| formula | space group | system | theory | result | experiment |
|---|---|---|---|---|---|
| CoNi8 | I4/mmm, tetragonal | - | r2SCAN | total magnetic moment per atom 0.87 Bohr magnetons per atom | - |
| CaZn2Ge2 | C2/m | on the lattice of SrZn2Ge2 | HSE12s | calculated E_g 0.00 eV | - |
| Rb3CrO3F3 | R3 | - | HSE06 | density ρ 3.751 g/cm3; mean distance to the closest neighbouring atom 2.097 angstrom; lattice parameter along the a axis 6.410 angstrom; unit-cell edge length c 15.43 angstrom; ⟨d⟩ from the Cr site to its 3 NNs 1.611 angstrom | - |
| Bi2OS2 | C2/m | - | DD-r2SCANH | calculated smallest direct gap 2.359 eV | Bi2OS2 (tetragonal layered, CeOBiS2 type, P4/nmm): band gap = 0.99 eV (powder, diffuse reflectance) |